Computed values

LAK predicts that InAlSb2 in P-4m2 has an atomic volume of 33.9 Å3/atom.

In the lab, TiO2 (I41/amd) shows a volume of 11.37 Å³/atom (298 K, diffraction). Buckingham (force field) predicts that anatase titanium dioxide in I4_1/amd has an atomic volume of 11.3 Å3/atom.